First-principles data

Calculations on Zr7N (space group R-3, no. 148) (spin-orbit: if heavy) with isotropic Eliashberg theory in r2SCAN yield a superconducting critical temperature Tc from the isotropic Eliashberg equations of 6.6 K.
With isotropic Eliashberg theory in r2SCAN, we obtain for Ti2V3C5 (space group R-3m, no. 166) a superconducting critical temperature Tc from the isotropic Eliashberg equations of 7.5 K.
Calculations on Mg7B10O2 (space group R-3m, no. 166) (spin-orbit: if heavy) with isotropic Eliashberg theory in r2SCAN yield a superconducting critical temperature Tc from the isotropic Eliashberg equations of 13.2 K.
Calculations on C14 Laves phase ScTc2 (spin-orbit: if heavy) with isotropic Eliashberg theory in r2SCAN yield a superconducting critical temperature Tc from the isotropic Eliashberg equations of 18.4 K. Measurements on ScTc2 (P63/mmc) find a superconducting temperature of 10.9 K.
Calculations on TaNb4C5 (space group I4/m, no. 87) (spin-orbit: if heavy) with Eliashberg theory (on r2SCAN's linear response, with PBEsol's spin-orbit correction) yield a superconducting critical temperature Tc from the isotropic Eliashberg equations of 15.5 K, a Tc (anisotropic Eliashberg, r2SCAN, any SOC correction included) of 15.8 K, a λ of 1.00, a logarithmic average phonon frequency ω_log in r2SCAN, including any spin-orbit correction of 23.8 meV, a Sommerfeld coefficient γ (r2SCAN, SOC-corrected where applicable) of 16.14 mJ/(mol K²) and a defect-free London length λL calculated with r2SCAN, including the spin-orbit correction if any of 38 nm.
Calculations on Pd2Te3 (space group P63/mmc, no. 194) (spin-orbit: if heavy) with Eliashberg theory (on r2SCAN's linear response, with PBEsol's spin-orbit correction) yield a superconducting critical temperature Tc from the isotropic Eliashberg equations of 2.5 K, a Tc (anisotropic Eliashberg, r2SCAN, any SOC correction included) of 2.7 K, a λ of 0.69, a logarithmic average phonon frequency ω_log in r2SCAN, including any spin-orbit correction of 9.1 meV, a Sommerfeld coefficient γ (r2SCAN, SOC-corrected where applicable) of 10.64 mJ/(mol K²) and a defect-free London length λL calculated with r2SCAN, including the spin-orbit correction if any of 61 nm.
With isotropic Eliashberg theory in r2SCAN, we obtain for Ba4O3 (space group R-3m) a superconducting critical temperature Tc from the isotropic Eliashberg equations of 0.1 K.
Calculations on Ti3Nb2C3N2 (space group R-3m, no. 166) with isotropic Eliashberg theory in PBEsol yield a superconducting critical temperature Tc from the isotropic Eliashberg equations of 6.7 K.
Calculations on V6CoGa (space group Pm-3, no. 200) with isotropic Eliashberg theory in PBEsol yield a superconducting critical temperature Tc from the isotropic Eliashberg equations of 16.6 K.
Calculations on Zr3BN (space group Cmcm, no. 63) with isotropic Eliashberg theory in r2SCAN yield a superconducting critical temperature Tc from the isotropic Eliashberg equations of 1.7 K.
Calculations on Tc5Si3 (space group P4/mmm, no. 123) with isotropic Eliashberg theory in r2SCAN yield a superconducting critical temperature Tc from the isotropic Eliashberg equations of 1.8 K.
With Eliashberg theory (on r2SCAN's linear response, with PBEsol's spin-orbit correction), we obtain for Au4Be3 (space group P4/mmm, no. 123) (spin-orbit: if heavy) a superconducting critical temperature Tc from the isotropic Eliashberg equations of 2.5 K, a Tc (anisotropic Eliashberg, r2SCAN, any SOC correction included) of 2.6 K, a λ of 0.66, a logarithmic average phonon frequency ω_log in r2SCAN, including any spin-orbit correction of 11.6 meV, a Sommerfeld coefficient γ (r2SCAN, SOC-corrected where applicable) of 6.44 mJ/(mol K²) and a defect-free London length λL calculated with r2SCAN, including the spin-orbit correction if any of 33 nm.
With isotropic Eliashberg theory in r2SCAN, we obtain for thulium monosulphide (TmS) (space group Fm-3m, no. 225) a superconducting critical temperature Tc from the isotropic Eliashberg equations of 4.0 K.
Calculations on Nb3B2 (space group P4/mbm, no. 127) with isotropic Eliashberg theory in r2SCAN yield a superconducting critical temperature Tc from the isotropic Eliashberg equations of 0.0 K.
Calculations on HfIrSn (space group F-43m) with isotropic Eliashberg theory in r2SCAN yield a superconducting critical temperature Tc from the isotropic Eliashberg equations of 3.2 K.
With isotropic Eliashberg theory in r2SCAN, we obtain for AlB2-type scandium diboride (space group P6/mmm, no. 191) (spin-orbit: if heavy) a superconducting critical temperature Tc from the isotropic Eliashberg equations of 0.1 K.
Calculations on Li3B4C4 (space group P2/m, no. 10) with isotropic Eliashberg theory in r2SCAN yield a superconducting critical temperature Tc from the isotropic Eliashberg equations of 29.1 K.
With isotropic Eliashberg theory in r2SCAN, we obtain for Ti5ON4 (space group P63/mmc, no. 194) a superconducting critical temperature Tc from the isotropic Eliashberg equations of 12.9 K.
With isotropic Eliashberg theory in r2SCAN, we obtain for Sc7Se6S (space group R-3, no. 148) (spin-orbit: if heavy) a superconducting critical temperature Tc from the isotropic Eliashberg equations of 0.4 K.
With isotropic Eliashberg theory in r2SCAN, we obtain for ZrNbN (space group P4/mmm, no. 123) (spin-orbit: if heavy) a superconducting critical temperature Tc from the isotropic Eliashberg equations of 7.0 K.
Calculations on Sr3Ga2Ge4 (space group P31m) with isotropic Eliashberg theory in r2SCAN yield a superconducting critical temperature Tc from the isotropic Eliashberg equations of 3.5 K.
Calculations on LiAlB4 (space group P6/mmm, no. 191) (spin-orbit: if heavy) with isotropic Eliashberg theory in r2SCAN yield a superconducting critical temperature Tc from the isotropic Eliashberg equations of 12.9 K.
With Eliashberg theory (on r2SCAN's linear response, with PBEsol's spin-orbit correction), we obtain for Sn2SbAs (space group R-3m, no. 166) (spin-orbit: if heavy) a superconducting critical temperature Tc from the isotropic Eliashberg equations of 1.6 K, a Tc (anisotropic Eliashberg, r2SCAN, any SOC correction included) of 1.6 K, a λ of 0.57, a logarithmic average phonon frequency ω_log in r2SCAN, including any spin-orbit correction of 11.5 meV, a Sommerfeld coefficient γ (r2SCAN, SOC-corrected where applicable) of 4.75 mJ/(mol K²) and a defect-free London length λL calculated with r2SCAN, including the spin-orbit correction if any of 30 nm.
Calculations on BaPb (space group Cmcm, no. 63) with isotropic Eliashberg theory in PBEsol yield a superconducting critical temperature Tc from the isotropic Eliashberg equations of 0.0 K.